Compound; Symmetry; Theory; Remark; Result; experiment
ordered AlSb0.75As0.25; No. 215; DFT-PBEsol; doubtful; mean electronic relative permittivity 11.78; -
KMgSb; P4/nmm; DFT-PBEsol; -; "mean electronic relative permittivity 7.756; long-wavelength refractive index (mean over directions) 2.785"; -
Na3PN2O6; No. 44; DFT-PBEsol; -; "mean electronic relative permittivity 2.512; long-wavelength refractive index (mean over directions) 1.585"; -
Ga3Al3As3SbP2; P31m; DFT-PBEsol; doubtful; "mean electronic relative permittivity 11.19; long-wavelength refractive index (mean over directions) 3.345"; -
ordered Zr0.5Ti0.5O2; No. 119; DFT-PBE; -; "mean electronic relative permittivity 5.591; long-wavelength refractive index (mean over directions) 2.365; birefringence (extraordinary less ordinary index) -0.156"; Zr0.5Ti0.5O2 (Pbcn): refractive index 2.2 (film, at 500 nm)
ordered CdSe0.75S0.25; No. 215; DFT-PBEsol; doubtful; "mean electronic relative permittivity 8.903; long-wavelength refractive index (mean over directions) 2.984"; CdSe0.75S0.25 (alloy, P63mc): refractive index 2.38 (film, transmission)
matlockite-type BaFI; -; DFT-PBEsol; -; "mean electronic relative permittivity 3.884; long-wavelength refractive index (mean over directions) 1.971; birefringence (extraordinary less ordinary index) -0.049"; -
Na3InCo2O6; C2/m; DFT-PBEsol; doubtful; "mean electronic relative permittivity 6.528; long-wavelength refractive index (mean over directions) 2.555"; -